First-principles data

- Rh2O3(II)-type Al2O3, Ge(Al) defect, 1 in 16: BEEF-vdW (remark: doubtful: the cell isn't fully relaxed) computed widest gap near the Fermi level 2.784 eV, computed gap between filled and empty levels 0.195 eV; vs experimental value: undoped Al2O3 (phase not stated): band gap = 9.2 eV
- Cu3 O8 P2 in R3, H(i)[0] defect, 26-atom cell: PBE0 (remark: not the ground state; doubtful) computed widest gap near the Fermi level 2.852 eV
- Cd1 O5 Si1 Sn1 in C2/c, Si(Sn)[0] defect, 48-atom cell: DFT-HSE06 computed widest gap near the Fermi level 3.912 eV, computed gap between filled and empty levels 3.912 eV
- Ga1 In5 P6 in Cm, Vac(In)[0] defect (site 3 of 5), 36-atom cell: PBEsol+D3(BJ) (remark: doubtful: the result may owe much to the strain of another method's geometry) computed widest gap near the Fermi level 0.583 eV
- gamma-Si3N4, Sb(Si) defect (4-fold site), 16.7% Sb: DFT-HSE06 computed widest gap near the Fermi level 3.339 eV, computed gap between filled and empty levels 0.000 eV; vs experimental value: undoped Si3N4 (Fd-3m): band gap = 5.05 eV
- ordered Ge0.9Si0.1 in I-4: DFT-PBEsol computed widest gap near the Fermi level 0.227 eV, computed gap between filled and empty levels 0.227 eV
- chalcopyrite CuBSe2, Zn substituting for B, 1 in 8: mBJ computed widest gap near the Fermi level 2.135 eV, computed gap between filled and empty levels 0.000 eV
- KIO2F2 in Pca21, Zr substituting for I, 1 in 4: r²SCAN+D3(BJ)-ATM computed widest gap near the Fermi level 2.877 eV, computed gap between filled and empty levels 0.331 eV
- Rb1 Se1 in P31m, Cs(Rb) defect (site 1 of 2), 1 in 18: PBE0 computed widest gap near the Fermi level 2.687 eV, computed gap between filled and empty levels 2.687 eV
- Cd2 Hg1 Mg1 Se4 in I-42m, Sb(Hg) defect, 1 in 5: DFT-HSE06 computed widest gap near the Fermi level 1.518 eV, computed gap between filled and empty levels 0.000 eV
- O6 Pb1 Sr2 Zr1 in P21/c, Ta(Zr) defect, 1 in 4: DFT-HSE06 computed widest gap near the Fermi level 2.608 eV, computed gap between filled and empty levels 0.000 eV
- S6 Se1 Zn7 in Cm, Vac(S)[0] defect (site 5 of 6), 28-atom cell: DFT-HSE06 computed widest gap near the Fermi level 2.860 eV, computed gap between filled and empty levels 2.860 eV
- Cd3 Mg1 S3 Se1 in P1, Bi(Cd) defect (next to 3 S and 1 Se), 1 in 12: DFT-r2SCAN computed widest gap near the Fermi level 1.397 eV, computed gap between filled and empty levels 0.372 eV
- O8 Se1 Ti3 in P1, S(O) defect (site 3 of 8), 1 in 24: DFT-r2SCAN (remark: doubtful: the cell isn't fully relaxed) computed widest gap near the Fermi level 1.901 eV, computed gap between filled and empty levels 1.901 eV
- Ba1 Hg1 Se2 in Pmc21, Cd(Hg) defect (3-fold site), 6.25% Cd: DFT-HSE06 computed widest gap near the Fermi level 1.638 eV, computed gap between filled and empty levels 1.638 eV; vs experimental value: undoped Ba1 Hg1 Se2 (Pmc21): band gap = 1.56 eV (optical diffuse reflectance spectroscopy)
- Cu1 Sc1 Se2 in P2/m, Sb(Se) defect (next to 2 Cu and 3 Sc), 1 in 16: DFT-HSE06 computed widest gap near the Fermi level 0.548 eV, computed gap between filled and empty levels 0.000 eV
- Cd3 Mg2 Te6 Zn1 in P-4m2: DD-RSH-CAM computed widest gap near the Fermi level 2.464 eV, computed gap between filled and empty levels 2.464 eV
- Mg3Ti5BiO15 in P1, far pair: HISS computed widest gap near the Fermi level 2.470 eV, computed gap between filled and empty levels 2.470 eV
- Hf2TiGeO8 in Pmmm, Nb substituting for Ti, 1 in 4: AM05 computed widest gap near the Fermi level 1.619 eV, computed gap between filled and empty levels 0.000 eV
- Al3 As5 In4 P2 in P1: DFT-PBEsol computed widest gap near the Fermi level 0.682 eV, computed gap between filled and empty levels 0.682 eV
- AsS2 in P21, Al substituting for S (site 4 of 8), 1 in 16: r²SCAN+rVV10 computed widest gap near the Fermi level 0.583 eV, computed gap between filled and empty levels 0.000 eV
- M'-YTaO4 in P2/c, N(O) defect (3-fold site), 6.25% N: HSE06@PBE computed widest gap near the Fermi level 2.776 eV, computed gap between filled and empty levels 2.095 eV, net spin moment of the cell 1 μB, largest spin moment on one atom 0.258 μB; vs experimental value: YTaO4 (P2/c): optical gap = 5.1 eV (at an unstated temperature, from absorption and luminescence, on a powder)
- Cd2 Se3 Te1 Zn2 in Pm, Cd(Te)[0] defect (next to 1 Cd and 3 Zn), 32-atom cell: r²SCAN-L computed widest gap near the Fermi level 0.202 eV, computed gap between filled and empty levels 0.202 eV
- Cl6 Cu2 Sn1, Vac(Sn)[0] defect in a sheet, 36-atom cell: DFT-PBEsol computed widest gap near the Fermi level 0.895 eV, computed gap between filled and empty levels 0.000 eV
- N1 Nb1 O3 Zr1 in P21: r²SCAN0 computed widest gap near the Fermi level 4.771 eV, computed gap between filled and empty levels 4.771 eV
- HfGeO4 in C2/c, Na substituting for Ge, 1 in 4: M11 computed widest gap near the Fermi level 3.978 eV, net spin moment of the cell 3 μB, largest spin moment on one atom 0.652 μB
- SrHfO3 in R-3c, neutral Hf vacancy, 30-atom cell: DFT-PBEsol (remark: doubtful: the cell's symmetry or starting geometry may have kept it from a lower structure) computed widest gap near the Fermi level 4.126 eV, computed gap between filled and empty levels 0.000 eV; vs experimental value: undoped SrHfO3 (cubic perovskite, Pm-3m): band gap = 6.1 eV
- Mg3Zn4S7 in Cm, neutral Zn vacancy (site 3 of 4), 42-atom cell: DSH computed widest gap near the Fermi level 3.038 eV, net spin moment of the cell 2 μB, largest spin moment on one atom 0.399 μB
- α-Mg2C3: PBEsol+D3(BJ) computed widest gap near the Fermi level 1.556 eV, computed gap between filled and empty levels 1.556 eV
- Mo2 O9 Zn3 in P21/m, Bi(Mo) defect (site 2 of 2), 1 in 4: PBE0-1/3 computed widest gap near the Fermi level 2.174 eV, computed gap between filled and empty levels 1.945 eV, net spin moment of the cell 1 μB, largest spin moment on one atom 0.394 μB
- GaAl4P2As3 in R3m, neutral As-on-Ga antisite, 70-atom cell: DFT-HSE06 computed widest gap near the Fermi level 1.003 eV, computed gap between filled and empty levels 0.802 eV
- Cd1 Mg1 Se3 Zn1 in P3m1, Al(Zn) defect (site 2 of 2), 1 in 6: r²SCAN+D3(BJ) (remark: doubtful: the moment doesn't fit the electron count, so bands are partly filled on this k-mesh) computed widest gap near the Fermi level 1.404 eV, computed gap between filled and empty levels 0.000 eV